HgZn$_{2}$Sb$_{3}$ [P2$_{1}$/c] | DFT (r2SCAN) | calculated bandgap: 0.33 eV
CoFe$_{2}$TcO$_{6}$ [R3] | r2SCAN+U with independent particles and r2SCAN+U's gap, at long wavelengths | independent-particle birefringence Δn in the long-wavelength limit: 0.058 | static refractive index in the independent-particle approximation: 2.71
ZnAl$_{10}$O$_{16}$ [R3m], temperature: 300, grain: 20 | Boltzmann equation in PET-MAD, on a structure that the potential relaxed and DFT didn't | average lattice thermal conductivity at 300 K from the Boltzmann transport equation with a machine-learned potential: 19.12 W/m-K | lattice thermal conductivity (LTC) along the highest-LTC direction, MLFF-based BTE, 300 K: 20.95 W/m-K | lattice contribution to the thermal conductivity at 300 K, minimized over direction (Boltzmann equation, ML interatomic potential): 15.46 W/m-K | lattice thermal conductivity anisotropy ratio κ$_{max}$/κ$_{min}$ at 300 K (BTE, machine-learned potential): 1.36 | Tr(κ$_{L}$)/3 of the isotope-pure crystal at 300 K from the phonon Boltzmann equation with an ML interatomic potential: 19.44 W/m-K | average fractional linewidth Γ/ω at T = 300 K from the phonon BTE with an ML potential: 0.83 %
SrYTiN$_{3}$ [C2/c] | hybrid DFT (HSE06) | calculated bandgap: 3.00 eV
CrTaO$_{4}$ [Cmmm] | HSE06, on the structure from r2SCAN+U, of the electrons alone, at long wavelengths | birefringence Δn: 0.273 | refractive index n: 2.249
BaPdP [P2$_{1}$/c] | r2SCAN+rVV10 | bulk modulus: 67 GPa
Y$_{2}$Sb$_{2}$B$_{3}$N$_{3}$Te$_{6}$ [P3] | hybrid DFT (HSE06) | calculated bandgap: 0.71 eV
Ag$_{2}$ZnGa [Pmm2] | r2SCAN+rVV10 | a-axis plasma frequency: 8.04 eV | plasma frequency ω$_{p}$ along b: 8.17 eV | plasma frequency along the c axis: 7.60 eV | largest principal plasma frequency: 8.17 eV
Fe8Co3Au [P4/nmm] | DFT (r2SCAN) | mass density: 9.41 g/cc | formation energy with respect to competing phases: 20 meV per atom | cohesive energy: 4.69 eV per atom | density of states at the Fermi energy: 0.41 per eV per atom
CaNiSi2O6 [C2/c] | r2SCAN+U (remark: without scattering by spins) | κ$_{L}$ along a at 300 K (BTE, r2SCAN+U): 6.86 W/m-K | b-axis lattice thermal conductivity κ$_{l}$ at T = 300 K from Boltzmann transport theory at the r²SCAN+U level: 5.97 W/m-K | c-axis lattice thermal conductivity at 300 K from the Boltzmann transport equation with r2SCAN+U: 10.32 W/m-K | phonon thermal conductivity κ$_{ph}$ in the direction where it is highest, from the Boltzmann equation with r2SCAN+U at 300 K: 10.50 W/m-K | κ$_{l}$,avg (300 K, isotopically pure, BTE, r²SCAN+U): 7.84 W/m-K
BaZnO$_{2}$ [Pbca] | r2SCAN+rVV10 | net magnetization: 0.00 μB per atom
NaCuO$_{2}$ [Cmcm] | r2SCAN+U | average volume per atom: 12.9 Å³/atom; vs observed: NaCuO2 (C2/m): volume 11.45 Å³/atom (diffraction)
Zn3Sn2P4Te [Cmc21] | hybrid DFT (HSE06) | calculated bandgap: 0.84 eV
BiGeTe$_{3}$ [Cmc2$_{1}$] | r2SCAN+rVV10 | E$_{form}$: -0.19 eV per atom
Ni$_{2}$(AsO$_{4}$)Cl [I4$_{1}$/amd] | DFT (r2SCAN) | net magnetization: 0.00 μB per atom
AgAt [F-43m] | r2SCAN+rVV10 | rigidity modulus: 4 GPa | elastic modulus: 10 GPa